First-principles data

crystal	space group	case	theory	remark	result	observed
CuNiSrSi(11-20) surface	P-6m2	t<sub>film</sub> = 8.1 Å	HSE06	-	near-Fermi-level density of states (DOS, window half-width ≈ 0.2 eV) 0.413 states/eV per atom	-
MgAs2O6	P-31m	(11-20) surface, 7.2 Å film	SCAN+rVV10	-	E<sub>vac</sub> − E<sub>VBM</sub> 7.97 eV	-
Cu<sub>3</sub>CoTi<sub>4</sub>(100) surface	I4mm	t<sub>film</sub> = 8.6 Å	HSE06	-	near-Fermi-level density of states (DOS, window half-width ≈ 0.2 eV) 0.533 states/eV per atom	-
ZnCuTi<sub>4</sub>(110) surface	P4/mmm	t<sub>film</sub> = 10.3 Å	r2SCAN	-	work function Φ 4.17 eV	-
Ag<sub>6</sub>AuCuSc<sub>4</sub>	I4mm	-	SevenNet-0 (machine-learned potential)	-	E<sub>f</sub> -0.37 eV per atom	-
Ga7AlP4As4	P3m1	-	HSE06	-	theoretical max. energy gap near E<sub>F</sub> 1.785 eV; theoretical highest occupied to lowest unoccupied eigenvalue gap 1.785 eV	-
CaPdNiAl5	Imm2	neutral Ca vacancy, 32-atom cell, from the pure elements	HSE06	doubtful: it includes the strain energy of another functional's geometry	E<sub>form</sub> 3.59 eV	-
ordered Sr<sub>0.8</sub>Ca<sub>0.2</sub>S(100) surface	I4/mmm	t<sub>film</sub> = 4.2 Å	r2SCAN	-	EA 1.63 eV	-
Ga<sub>6</sub>ScY<sub>2</sub>(10-10) surface	P6/mmm	t<sub>film</sub> = 6.3 Å	HSE06	-	near-Fermi-level density of states (DOS, window half-width ≈ 0.2 eV) 0.550 states/eV per atom	-
Ag<sub>3</sub>MnS<sub>4</sub>(100) surface	I-42m	t<sub>film</sub> = 11.2 Å	HSE06	-	work function Φ 5.96 eV	-
Cd<sub>4</sub>NaP<sub>3</sub>(11-20) surface	R-3m	t<sub>film</sub> = 8.6 Å	HSE06	-	theoretical band gap 1.10 eV	Cd4NaP3 (R-3m): band gap = 1.0 eV (nanostructure, diffuse reflectance)
Ni<sub>3</sub>Pd<sub>4</sub>Co(11-20) surface	P3m1	t<sub>film</sub> = 5.3 Å	HSE06	-	near-Fermi-level density of states (DOS, window half-width ≈ 0.2 eV) 0.276 states/eV per atom; near-E<sub>F</sub> spin polarization -33.05 %; max. atomic spin moment m<sub>s</sub> 2.334 Bohr magnetons	-
Hf2IrSi2	Immm	-	HSE12+SOC	-	theoretical band gap 0.00 eV	-
B1 SrO	-	vanadium atom occupying a Sr lattice site, sublattice concentration 1/16	PBEsol+SOC	-	total spin moment m<sub>s</sub> of the cell 3 Bohr magnetons; max. atomic spin moment m<sub>s</sub> 2.458 Bohr magnetons; maximum absolute local orbital moment 0.043 Bohr magnetons	-
PdKCsH<sub>2</sub>(110) surface	I4mm	t<sub>film</sub> = 6.0 Å	HSEsol	-	EA 1.25 eV	-
Bi<sub>2</sub>Sb<sub>4</sub>O<sub>8</sub>BrCl	I4/mmm	-	PBEsol	-	CBM effective mass 0.27 m₀	-
ordered LiCl<sub>0.75</sub>Br<sub>0.25</sub>	Pm-3m	-	mTASK	-	optical absorption threshold at 10 per micron 10.23 eV; power reflection coefficient at 589 nm 5.232 %; refractive index n (λ = 589 nm) 1.593; imaginary part of the refractive index at 589 nm 0.000; refractive index n (λ = 193 nm) 1.719; imaginary part of the refractive index at 193 nm 0.000	-
VSiC2	P3m1	neutral V interstitial, 48-atom cell	r²SCAN+D3(BJ)	-	near-Fermi-level density of states (DOS, window half-width ≈ 0.4 eV) 0.416 states/eV per atom	-
Ti5Sn3O	P63/mcm	-	LDA	-	near-Fermi-level density of states (DOS, window half-width ≈ 0.4 eV) 0.730 states/eV per atom	-
Au<sub>2</sub>MnMg	P4/mmm	point defect Zn<sub>Mg</sub>, sublattice concentration 1/8	vdW-DF2	-	near-Fermi-level density of states (DOS, window half-width ≈ 0.4 eV) 0.487 states/eV per atom; near-E<sub>F</sub> spin polarization -36.85 %; total spin moment m<sub>s</sub> of the cell 31.45 Bohr magnetons; max. atomic spin moment m<sub>s</sub> 3.717 Bohr magnetons	-
Ca3SeC3	P-6m2	-	sX-LDA	-	theoretical band gap 1.52 eV	-
Ni<sub>2</sub>Pt<sub>3</sub>CoFe<sub>2</sub>	Pmmm	neutral point defect Co<sub>Pt</sub> (next to 4 Fe, 4 Ni and 4 Pt), supercell size: 32 atoms	MS-B86bl	-	near-Fermi-level density of states (DOS, window half-width ≈ 0.4 eV) 0.520 states/eV per atom; near-E<sub>F</sub> spin polarization -36.13 %; total spin moment m<sub>s</sub> of the cell 45.19 Bohr magnetons; max. atomic spin moment m<sub>s</sub> 3.219 Bohr magnetons	-
Ga<sub>2</sub>Cu<sub>3</sub>Mg	P6<sub>3</sub>/mmc	-	PET-OMat-S (machine-learned potential)	-	stiffness matrix element C44 15.70 GPa; Poisson's ratio (Voigt–Reuss–Hill average) 0.384; speed of sound (longitudinal, polycrystalline) 4.197 km/s; speed of sound (shear waves, polycrystal) 1.821 km/s; Debye temperature derived from elastic moduli 250.8 K	-
PtCs<sub>2</sub>H<sub>4</sub>	P4<sub>2</sub>/mnm	neutral point defect v<sub>Cs</sub>, supercell size: 28 atoms	r2SCAN	-	mean outward NN displacement Δr around the defect 0.155 Å; largest host-atom relaxation distance 0.352 Å	-